Simulation summary

As measured, SiC (phase not stated) has a work function of 4.4 eV. When the (11-20) surface of SiC (P3m1) (7.7 Å film) is calculated with GGA-PBE, the E_vac − E_F is 4.87 eV.

As measured, NaFeAs (P4/nmm) has a work function of 2.45 eV (on the (001) face, by laser photoemission, on a cleaved crystal). When the (100) surface of NaFeAs (P4/nmm) (7.7 Å film) is calculated with WC (remark: doubtful), the E_vac − E_F is 2.98 eV.

When IrCo6(10-11) surface (No. 148) (8.3 Å film) is calculated with GGA-PBEsol, the E_vac − E_F is 4.46 eV.

When half-Heusler MgCuSn(110) surface (8.7 Å film) is calculated with GGA-PBEsol, the E_vac − E_F is 4.32 eV.

As measured, FeSe (P4/nmm) has a work function of 5.05 eV (on the (001) face, by laser photoemission, on a cleaved crystal). We ran DFT-LDA on a free-standing 2D crystal of FeSe (ferrous selenide) (No. 129) (4 layers) (remark: doubtful) and found that its E_vac − E_F is 4.59 eV.

We ran GGA-PBEsol on Nb2AsP(010) surface (No. 44) (6.8 Å film) and found that its E_vac − E_F is 4.66 eV.

When ScAuSi(11-20) surface (No. 187) (6.3 Å film) is calculated with r²SCAN, the E_vac − E_F is 4.44 eV.

We ran GGA-PBEsol on MgHg2(001) surface (No. 12) (6.8 Å film) and found that its E_vac − E_F is 4.05 eV.

We ran DFT-LDA on CsCl-type iron monoaluminide(110) surface (4.1 Å film) and found that its E_vac − E_F is 4.48 eV.

We ran GGA-PBEsol on AuCuIn2(10-10) surface (No. 164) (3.6 Å film) and found that its E_vac − E_F is 4.12 eV.

We ran GGA-PBEsol on ThRhAl(10-10) surface (No. 189) (12.3 Å film) and found that its E_vac − E_F is 2.99 eV.

We ran GGA-PBEsol on Ti2Ga(10-10) surface (No. 194) (15.5 Å film) and found that its E_vac − E_F is 3.92 eV.

We ran GGA-PBE on Mg3Sc(111) surface (No. 221) (7.8 Å film) and found that its E_vac − E_F is 3.03 eV.

When the (010) surface of BaIn2Al2 (Imm2) (4.7 Å film) is calculated with GGA-PBEsol, the E_vac − E_F is 3.69 eV.

We ran GGA-PBE on In3TeSeS(11-20) surface (No. 156) (6.2 Å film) and found that its E_vac − E_F is 4.26 eV.

Experimentally, TiN (Fm-3m) has a work function of 4.5 eV. We ran r²SCAN on the (110) surface of TiN (titanium mononitride) (10.3 Å film) and found that its E_vac − E_F is 3.00 eV.

When SnSi2CGe2(11-20) surface (No. 156) (5.7 Å film) is calculated with GGA-PBEsol (remark: doubtful: the cell's symmetry or starting geometry may have kept it from a lower structure), the E_vac − E_F is 4.82 eV.

We ran GGA-PBE on a slab model of the (111) surface of Ag3Au (about 9 Å thick) and found that its E_vac − E_F is 4.59 eV.

When the (010) surface of PtNiGe2 (Pmc21) (6.0 Å film) is calculated with GGA-PBEsol, the E_vac − E_F is 4.79 eV.

When CrSi (P213) is measured, the work function is 3.47 eV (298 K). When the (001) surface of CrSi (chromium monosilicide) (No. 198) (4.5 Å film) is calculated with r²SCAN (remark: doubtful), the E_vac − E_F is 4.65 eV.

When a slab model of the (100) surface of NaGa4 (about 8 Å thick) is calculated with r²SCAN, the E_vac − E_F is 3.94 eV.

When Ag3Sn(100) surface (No. 59) (7.1 Å film) is calculated with DFT-LDA, the E_vac − E_F is 4.77 eV.

When InAlAs2(10-10) surface (No. 164) (13.3 Å film) is calculated with GGA-PBEsol, the E_vac − E_F is 5.09 eV.

In experiments on V (Im-3m), the work function is 4.11 eV (approximate, photoelectric threshold). We ran r²SCAN on bcc vanadium metal(110) surface (12.6 Å film) and found that its E_vac − E_F is 4.90 eV.